Computed values

According to r2SCANh, BaTm2ZnO5 in Pnma has an E<sub>f</sub> of -3.25 eV atom⁻¹.
At the r2SCANh level, chalcopyrite AgInTe<sub>2</sub> shows an E<sub>f</sub> of -0.42 eV atom⁻¹. Measurements on it find a formation enthalpy of -123 kJ/mol, or -0.3187 eV/atom.
At the PET-OMat (a learned potential that was trained on PBE), at its own relaxed structure and not DFT's level, rock-salt NaF shows an E<sub>f</sub> of -2.72 eV atom⁻¹. Measurements on NaF (Fm-3m) find a formation enthalpy of -575.4 kJ/mol (298 K, NIST-JANAF thermochemical tables).
According to revTPSS, delafossite CuGaO<sub>2</sub> has an E<sub>f</sub> of -1.30 eV atom⁻¹.
According to optB86b-vdW, half-Heusler TiCoSb in F-43m has an E<sub>f</sub> of -0.67 eV atom⁻¹.
At the MS2 level, tetragonal PtS shows an E<sub>f</sub> of -0.31 eV atom⁻¹. As measured, PtS (P42/mmc) has a formation enthalpy of -81.6 kJ/mol (cooperite).
At the revPBE+D3 level, CeRhAs in Pnma shows an E<sub>f</sub> of -1.13 eV atom⁻¹.
According to PBEsol, Br1 In1 in Cmcm has an E<sub>f</sub> of -0.62 eV atom⁻¹. Measurements on Br1 In1 (Cmcm) find a formation enthalpy of -175 kJ/mol (298 K).
According to HSE06+D3, Eu2 Ge2 O1 S6 Zn1 in P-42<sub>1</sub>m has an E<sub>f</sub> of -1.43 eV atom⁻¹.
According to r2SCAN+D3, C15 LuFe2 in Fd-3m has an E<sub>f</sub> of -0.07 eV atom⁻¹.
According to SCAN, Ir1 Si3 in P6<sub>3</sub>mc has an E<sub>f</sub> of 0.10 eV atom⁻¹.
At the rev-vdW-DF2 level, S11 Ta2 Tl4 in P-1 shows an E<sub>f</sub> of -0.61 eV atom⁻¹.
According to BEEF-vdW, skutterudite RhSb<sub>3</sub> has an E<sub>f</sub> of -0.33 eV atom⁻¹. In the lab, RhSb3 (Im-3) shows a formation enthalpy of -140 kJ/mol (give or take 0.022, by direct synthesis calorimetry).
At the HSE06+D3 level, Ag1 Ti2 in I4/mmm shows an E<sub>f</sub> of -0.03 eV atom⁻¹. Experiment gives it a formation enthalpy of -6.901 kJ/mol (powder, direct synthesis calorimetry).
According to r2SCAN+D4, Na2 O13 Ti6 in C2/m has an E<sub>f</sub> of -3.20 eV atom⁻¹. Experiment gives it a formation enthalpy of -6320 kJ/mol (powder, 298.15 K, hydrofluoric acid solution calorimetry).
At the revPBE+D3 level, AuCu3-type YPt<sub>3</sub> shows an E<sub>f</sub> of -1.00 eV atom⁻¹. When it is measured, the formation enthalpy is -348 kJ/mol (give or take 0.021, by direct synthesis calorimetry).
At the optB86b-vdW level, Magnéli phase V<sub>4</sub>O<sub>7</sub> shows an E<sub>f</sub> of -2.53 eV atom⁻¹. Experimentally, V4O7 (P-1) has a formation enthalpy of -2657 kJ/mol (298 K).
According to PBE, I5 La1 O16 V1 in P2<sub>1</sub>/c has an E<sub>f</sub> of -0.93 eV atom⁻¹.
At the PBE+U level, Cl1 Fe1 O1 in Pmmn shows an E<sub>f</sub> of -1.40 eV atom⁻¹. Experimentally, it has a formation enthalpy of -99.1 kcal/mol (298 K).
According to SCAN, YCl3 in C2/m has an E<sub>f</sub> of -2.64 eV atom⁻¹. When it is measured, the formation enthalpy is -975 kJ/mol.
At the HSE06 level, Ga1 S9 Sb1 Tb4 in Aea2 shows an E<sub>f</sub> of -1.74 eV atom⁻¹.
At the r2SCANh level, A15 Nb<sub>3</sub>Ge shows an E<sub>f</sub> of -0.38 eV atom⁻¹.
At the SCAN level, In3 Pd2 in P-3m1 shows an E<sub>f</sub> of -0.56 eV atom⁻¹. In experiments on it, the formation enthalpy is -0.591 eV per atom (at 300 K, by direct drop calorimetry).
According to r2SCAN, corrected for spin-orbit coupling, W18O49 in P2/m has an E<sub>f</sub> of -2.29 eV atom⁻¹. In the lab, it shows a formation enthalpy of -13800 kJ/mol (monoclinic).